First-principles data

When CdSe (P63mc) is measured, the electronic permittivity is 6.1. HSE06 predicts that wurtzite cadmium selenide (space group P63mc) (lattice parameters and atomic positions from r2SCAN+rVV10) (remark: on the structure from r²SCAN+rVV10) has an ion-clamped dielectric constant of 5.96. revPBE+D3 predicts that orthorhombic barium tetratitanate (BaTi4O9) (space group Pmmn) has an ion-clamped dielectric constant of 5.65. As measured, AgGaSe2 (I-42d) has an electronic permittivity of 6.8 (298 K). r2SCAN gives chalcopyrite AgGaSe2 (space group I-42d) an ion-clamped dielectric constant of 7.77. When KI (Fm-3m) is measured, the electronic permittivity is 2.69 (rock-salt, square of optical refractive index). revPBE+D3 gives NaCl-type potassium iodide an ion-clamped dielectric constant of 2.84. revPBE predicts that geikielite (magnesium metatitanate) (space group R-3) has an ion-clamped dielectric constant of 4.67. PBEsol+U gives trigonal ferrous bromide (FeBr2) (space group P-3m1) (remark: on the crystal relaxed again in that, with a U of 3.5 eV on Fe) an ion-clamped dielectric constant of 4.13. HSE06+D3 gives ZrTe3O8 (space group Ia-3) an ion-clamped dielectric constant of 4.22. Measurements on BaSe (Fm-3m) find an electronic permittivity of 4.97 (rock-salt). PBEsol predicts that rock-salt BaSe (space group Fm-3m) has an ion-clamped dielectric constant of 5.49. PBE gives monoclinic lithium triniobate (LiNb3O8) (space group P21/c) an ion-clamped dielectric constant of 5.50. BLYP gives GdAlO3 perovskite (space group Pnma) an ion-clamped dielectric constant of 4.41. PBE0 predicts that monoclinic Ba3V4O13 (space group C2/c) has an ion-clamped dielectric constant of 3.12. As measured, GaS (P63/mmc) has an electronic permittivity of 6.7 (hexagonal, in the basal plane). PBEsol predicts that beta-gallium(II) sulfide has an ion-clamped dielectric constant of 6.20. HSE06 gives CdCl2-type nickel diiodide (space group R-3m) (lattice parameters and atomic positions from r2SCAN+rVV10) (remark: on the structure from r²SCAN+rVV10) an ion-clamped dielectric constant of 5.64. revPBE+D3 predicts that BaNd2ZnO5 (space group I4/mcm) has an ion-clamped dielectric constant of 4.79. BLYP predicts that tetragonal dilithium tetraborate (Li2B4O7) (space group I41cd) has an ion-clamped dielectric constant of 2.46. In experiments on AlP (F-43m), the electronic permittivity is 7.54. r2SCAN gives zinc-blende AlP (space group F-43m) (on the r2SCAN+rVV10 structure) an ion-clamped dielectric constant of 7.32. Measurements on Sr2CuO2Cl2 (I4/mmm) find an electronic permittivity of 3.8 (quoted experimental value). HSE06 predicts that tetragonal strontium copper oxychloride (Sr2CuO2Cl2) (space group I4/mmm) has an ion-clamped dielectric constant of 3.70. r2SCAN gives KTP-type potassium titanyl arsenate an ion-clamped dielectric constant of 3.50. In experiments on KTaO3 (Pm-3m), the electronic permittivity is 4.592. PBEsol gives cubic potassium tantalum oxide (r²SCAN-relaxed geometry) (remark: on the structure from r²SCAN) an ion-clamped dielectric constant of 5.47. r2SCAN gives orthorhombic BaEr2ZnO5 (space group Pnma) (structure relaxed with r2SCAN+D4) an ion-clamped dielectric constant of 4.20. r2SCAN gives orthorhombic lead hafnate (space group Pbam) an ion-clamped dielectric constant of 5.48. r2SCANh gives orthorhombic barium titanium germanate (Ba2TiGe2O8) (space group Cmm2) an ion-clamped dielectric constant of 3.15. Experiment gives CeO2 (Fm-3m) an electronic permittivity of 5.31 (single crystal, transmissivity and reflectivity). r2SCAN gives ceria (CeO2) (space group Fm-3m) (on the r2SCAN+rVV10 structure) an ion-clamped dielectric constant of 6.90. In experiments on Al2O3 (R-3c), the electronic permittivity is 3.1 (single crystal, 300 K). PBE0 predicts that alpha-aluminium oxide has an ion-clamped dielectric constant of 3.03.